Simulation summary

Q: What does DFT (LDA) give for Ca6Cu2Au (P-31m)?
A: The theoretical band gap Eg is 0.0 eV.

Task: estimate the DFT-PBEsol result for the (10-11) surface of Ce2N2Se (P-3m1) (9.1 Å film).
Answer: theoretical band gap Eg 0.8 eV

Task: estimate the HISS result for a (010)-oriented surface of Rb2HOBr (P21/m) (8.8 Å film).
Answer: theoretical band gap Eg 5.3 eV

Q: What does DFT (r2SCAN) give for Li3TaO4 (lithium tantalum oxide) (Pmn21)?
A: The theoretical band gap Eg is 6.0 eV.
Experimentally, Li3TaO4 (alloy, Fm-3m) has a band gap of 4.65 eV.

Task: estimate the r2SCAN+rVV10 result for the Zr-Ru-Pd compound Zr6Ru5Pd (Immm).
Answer: theoretical band gap Eg 0.0 eV

Task: estimate the DFT (r2SCAN) result for a (001)-oriented surface of Sc2GeTe4 (P-1) (19.2 Å film).
Answer: theoretical band gap Eg 0.4 eV

Task: estimate the hybrid DFT (HSE06) result for Ru6Ta5MoNi4 (Fmm2).
Answer: theoretical band gap Eg 0.0 eV

Task: estimate the r2SCAN+SOC result for a (100)-oriented surface of Sr-In-Bi compound SrIn2Bi (Pmmn) (9.7 Å film).
Answer: theoretical band gap Eg 0.0 eV

Task: estimate the HSE03 result for a (110)-oriented film of SnSe (tin selenide) (about 8 Å thick).
Answer: theoretical band gap Eg 1.0 eV

Q: What does hybrid DFT (HSE06) give for a (110)-oriented surface of Fe-Ir-Zn compound Fe2Ir3Zn (P4/mmm) (7.6 Å film)?
A: The theoretical band gap Eg is 0.0 eV.

Task: estimate the DFT (r2SCAN) result for Cs4MgAs2 (cesium magnesium arsenide) (R-3m).
Answer: theoretical band gap Eg 0.7 eV

Q: What does HSEsol give for a (100)-oriented surface of Sc4CP2 (Pbam) (12.9 Å film)?
A: The theoretical band gap Eg is 0.0 eV.